How well do first-principles methods describe CeRhIn5 (P4/mmm)?

Lattice constant a
- experiment: 4.653 Å (tetragonal HoCoGa5 type, single crystal, powder x-ray diffraction)
- experiment: 4.652 Å (single crystal, single-crystal X-ray diffraction)
- experiment: 4.656 Å (tetragonal)
- experiment: 4.638 Å (tetragonal HoCoGa5-type, single crystal, 1.9 K, single-crystal neutron diffraction)
- calculated, r2SCAN: 4.683 Å
- calculated, MS2: 4.646 Å
- calculated, B3LYP: 4.768 Å
- calculated, LAK: 4.797 Å
- calculated, revTPSS: 4.623 Å
- calculated, vdW-DF2: 4.906 Å
- calculated, HSE06: 4.673 Å
- calculated, PBEsol: 4.628 Å
- calculated, r²SCAN+D4: 4.668 Å
- calculated, AM05: 4.629 Å
- calculated, LDA: 4.584 Å
- calculated, rVV10: 4.754 Å
- calculated, PBE: 4.711 Å
- calculated, PBE0: 4.675 Å